Simulation summary

Ni$_2$CuSn (Ama2, No. 40); GGA-PBE; electronic DOS in a window of about ±0.2 eV centered on the Fermi energy: 0.590 states/eV per atom
ordered Hg$_{0.6}$Zn$_{0.4}$Se$_{0.2}$Te$_{0.8}$(11$\bar{2}$0) surface (R3m, No. 160), slab thickness = 6.6 Å; r2SCAN+D4; electron affinity (EA): 3.86 eV
YAlO$_3$, (11$\bar{2}$0)-oriented film, thickness: approx. 11 Å; GGA-PBE; electron affinity (EA): 2.46 eV
rock-salt InN(001) surface (Fm$\bar{3}$m, No. 225), slab thickness = 9.3 Å; WC (remark: doubtful: it includes the strain energy of another functional's geometry); E$_{surf}$: 0.93 J/m^2
B1 HfN(001) surface, slab thickness = 13.6 Å; GGA-PBE; average nearest-neighbor distance ⟨d$_{NN}$⟩: 2.214 Å; slab thickness between the outermost nuclei: 11.49 Å; shortest interatomic distance: 2.119 Å
Pd$_2$Ni$_3$ (C2/m, No. 12); GGA-PBEsol; shortest interatomic distance: 2.488 Å
Li$_3$NbS$_4$ (P$\bar{4}$3m, No. 215), Ga$_{Li}$, doped with 16.7% gallium; vdW-DF-cx; calculated largest energy gap near the Fermi level: 1.826 eV; calculated highest occupied to lowest unoccupied eigenvalue gap: 1.826 eV
In$_2$Ga$_4$As$_5$P (Cm, No. 8); LDA (remark: doubtful: it includes the strain energy of another functional's geometry); enthalpy of mixing ΔH$_{mix}$ from the Cm end members InGa$_2$P$_3$ and InGa$_2$As$_3$: 2.365 meV atom⁻¹
In$_3$P$_2$As(11$\bar{2}$0) surface (P3m1, No. 156), slab thickness = 10.5 Å; r²SCAN; ionization potential (IP): 5.29 eV
CoNiSi4 (R-3m), (11-20) surface, 7.6 Å film; MACE-MPA-0 (machine-learned potential); E$_{surf}$: 1.38 J/m^2
C49 ZrSi$_2$; GGA-PBE; average volume per atom: 16.8 Å3/atom [lab value: volume = 16.71 Å³/atom (diffraction)]
3C-SiC (F-43m), neutral H interstitial, 54-atom cell, C-rich; GGA-PBE; energy of formation: 2.59 eV
KGaF4 (I-4m2), (100) surface, 7.4 Å film; GGA-PBEsol; ionization potential (IP): 8.57 eV
Sc$_2$InN$_3$ (Immm, No. 71), Pb$_{Sc}$, 1 out of 10; GGA-PBEsol; substitutional energy: 7.13 eV
rutile-type IrO$_2$(100) surface, slab thickness = 4.5 Å; GGA-PBEsol; average nearest-neighbor distance ⟨d$_{NN}$⟩: 1.950 Å; slab thickness between the outermost nuclei: 4.056 Å; shortest interatomic distance: 1.948 Å
rhombohedral In$_2$O$_3$(0001) surface, slab thickness = 7.3 Å; r2SCAN+D4; electron affinity (EA): 4.60 eV [lab value: In2O3 (Ia-3): electron affinity = 4.5 eV]